Simulation summary

With DFT (r2SCAN), we obtain for ZnTi3O [Pm-3m] an elastic shear modulus of 55 GPa and a Young's modulus of elasticity of 147 GPa. With vdW-DF-cx, we obtain for ZrGeTe4 [Cmc2_1] a net spin moment of 0.00 μB per atom. With hybrid DFT (HSE06), we obtain for double perovskite Ba2NiMoO6 [Fm-3m] a computed band gap of 3.59 eV. With DFT (r2SCAN), we obtain for Cu2GaAlS4 [I-4] an elastic shear modulus of 39 GPa and a Young's modulus of elasticity of 102 GPa. With DFT (PBEsol), we obtain for Ba4KO5 [Immm] (remark: the magnetic order is undecided) a net spin moment of 0.09 μB per atom. With r²SCAN's bands with HSE06's correction to the gap (with spin-orbit coupling), we obtain for strontium zincate [Pnma] (temperature: 300, carriers: electrons, doping: 19) a computed electronic band gap Eg with SOC included of 3.89 eV. In experiments on SrZnO2 (Pnma), the band gap is 3.95 eV (nanostructure, optical absorption edge). Calculations on Sn2Rb2S3 [I2_13] with strained cells' stresses (r²SCAN+rVV10) yield an input longitudinal modulus for the AMSET calculation of 18 GPa. Calculations on YCu3Cr4O12 [Im-3] with r²SCAN+U yield an average linear thermal expansion coefficient at 300 K from r2SCAN+U in the full quasi-harmonic approximation of 6.2 10⁻⁶/K and a proportion of the positive part of the thermal expansion coefficient α at 300 K cancelled by phonons with Grüneisen parameter γ < 0, from r2SCAN with a Hubbard U correction of 0.00 %. Calculations on CsNiCrF6 [Imma] with r²SCAN+U yield a formation energy per atom of -2.88 eV/atom. Calculations on TiScN2 [P4/mmm] with phonons alone in r²SCAN, at 300 K yield a r2SCAN electron mean free path at 300 K, including any spin-orbit correction of 5.9 nm and an electron-phonon resistivity ρe-ph at T = 300 K of 18.52 μΩ-cm. Calculations on AlGa2Y6 [Immm] with r²SCAN, for the best-conducting or the mean polarisation (remark: above a zero of ε1 at 0.20 eV that is too damped to count) yield a lowest plasmon energy (best-conducting or mean polarization) of 12.93 eV. With DFT (r2SCAN), we obtain for Ta2Ti2C3 [C2/m] a formation energy per atom of -0.88 eV/atom. Calculations on GaFe4Mn [P-1] with DFT (r2SCAN) yield an elastic shear modulus of 67 GPa and a Young's modulus of elasticity of 172 GPa. Calculations on Hg3SeS2 [Imm2] with r²SCAN+rVV10 yield a K0 of 58 GPa. With DFT (r2SCAN), we obtain for GaAlO3 [R-3] a K0 of 245 GPa. With r²SCAN+U, we obtain for MgCoO2 [P21/m] a highest magnetic moment on any atom of 2.61 Bohr magnetons, a magnetization of 0.00 T and an energy change from FM to the most stable non-FM ordering of -26 meV per magnetic atom.